DFT results

| formula | symmetry | system | functional | result | observed |
|---|---|---|---|---|---|
| cobalt distannide | I4/mcm | - | DFT (PBEsol) | lattice constant a 6.278 Å; lattice constant c 5.399 Å; density 9.249 g/cm³; mean distance to the nearest neighbour 2.701 Å; shortest distance from Co to its first shell of neighbours 2.700 Å; longest distance from Co to its first shell of neighbours 2.702 Å | a = 6.361, c = 5.452 Å (C16 (CuAl2 type), X-ray diffraction) |
| ZrWO5 (zirconium tungsten oxide) | Pm | under biaxial strain of +1% in the (001) plane | r2SCAN meta-GGA | lattice constant a 3.922 Å; lattice constant b 3.832 Å; lattice constant c 6.535 Å; density 6.055 g/cm³; mean distance to the nearest neighbour 1.900 Å; shortest distance from W to its first shell of neighbours 1.791 Å | - |
| EuGe2-type calcium disilicide | P-3m1 | - | DFT (PBEsol) | lattice constant a 3.880 Å; lattice constant c 4.817 Å; density 2.545 g/cm³; mean distance to the nearest neighbour 2.591 Å | a = 3.85, c = 5.2 Å (diffraction); CaSi2 (C12, R-3m): density = 2.5 g/cm³ |
| GeSc2Se2Te2 | R-3m | at 2 GPa | PBE+D3(BJ) | lattice constant a 3.713 Å; lattice constant c 44.83 Å; density 5.359 g/cm³; mean distance to the nearest neighbour 2.656 Å; shortest distance from Te to its first shell of neighbours 2.774 Å; longest distance from Te to its first shell of neighbours 2.774 Å | - |
| ZnSnO2 (zinc tin oxide) | P4mm | - | rev-vdW-DF2 | lattice constant a 3.882 Å; lattice constant c 4.581 Å; density 5.197 g/cm³; mean distance to the nearest neighbour 2.072 Å | - |
| InGaP2 | P3m1 | +1.6% biaxial strain in the (0001) plane | DFT (PBEsol) | lattice constant a 4.050 Å; lattice constant c 6.546 Å; density 4.402 g/cm³; mean distance to the nearest neighbour 2.420 Å; shortest distance from Ga to its first shell of neighbours 2.362 Å; longest distance from Ga to its first shell of neighbours 2.445 Å | - |
| Zr3O (zirconium oxide) | R-3c | - | DFT (PBE) | lattice constant a 5.660 Å; lattice constant c 15.63 Å; density 6.654 g/cm³; mean distance to the nearest neighbour 2.275 Å | a = 5.63, c = 15.592 Å (diffraction) |
| KZnFeF6 (potassium zinc iron fluoride) | Imma | - | PBE+U | lattice constant a 7.250 Å; lattice constant b 7.510 Å; lattice constant c 10.60 Å | - |
| potassium phosphide | P6_3/mmc | - | DFT (PBE) | lattice constant a 5.716 Å; lattice constant c 10.11 Å; density 1.722 g/cm³; mean distance to the nearest neighbour 3.310 Å; shortest distance from P to its first shell of neighbours 3.300 Å; longest distance from P to its first shell of neighbours 3.727 Å | a = 5.691, c = 10.05 Å (powder, X-ray diffraction) |
| ordered CoGe0.25Si0.75 | P2_1 | +1.5% strain applied along the [001] axis | DFT (PBEsol) | lattice constant a 6.249 Å; lattice constant b 4.422 Å; lattice constant c 6.395 Å; density 7.379 g/cm³; mean distance to the nearest neighbour 2.313 Å; shortest distance from Ge to its first shell of neighbours 2.355 Å | - |
| zinc silicate phase II | - | - | r2SCAN meta-GGA | lattice constant a 7.025 Å; lattice constant c 6.449 Å; density 4.650 g/cm³; mean distance to the nearest neighbour 1.732 Å; shortest distance from Si to its first shell of neighbours 1.639 Å; longest distance from Si to its first shell of neighbours 1.639 Å | a = 7.007, c = 6.464 Å (diffraction structure refinement); Zn2SiO4 (willemite, R-3): density = 4 g/cm³ (specific gravity) |
| TiSiC2 | P6_3mc | - | DFT (PBE) | lattice constant a 3.237 Å; lattice constant c 10.41 Å; density 3.514 g/cm³; mean distance to the nearest neighbour 1.925 Å; shortest distance from Ti to its first shell of neighbours 1.984 Å; longest distance from Ti to its first shell of neighbours 2.122 Å | - |
| ScGaB2N4 | Amm2 | -0.5% uniaxial strain along [010] | DFT (PBEsol) | lattice constant a 2.866 Å; lattice constant b 5.621 Å; lattice constant c 8.851 Å; density 4.480 g/cm³; mean distance to the nearest neighbour 1.713 Å; shortest distance from B to its first shell of neighbours 1.580 Å | - |
| PtPdCo2Si4 (platinum palladium cobalt silicide) | Pm | -1% strain applied along the [010] axis | DFT (PBE) | lattice constant a 5.323 Å; lattice constant b 3.383 Å; lattice constant c 5.960 Å; density 8.228 g/cm³; mean distance to the nearest neighbour 2.325 Å; shortest distance from Pt to its first shell of neighbours 2.435 Å | - |
| KLaV2O6 (potassium lanthanum vanadium oxide) | P4/mmm | - | DFT (PBE) | lattice constant a 3.871 Å; lattice constant c 7.720 Å; density 5.397 g/cm³; mean distance to the nearest neighbour 2.075 Å | - |
| Co4SiGe | P-6m2 | - | DFT (PBEsol) | lattice constant a 3.898 Å; lattice constant c 4.883 Å; density 8.695 g/cm³; mean distance to the nearest neighbour 2.300 Å | - |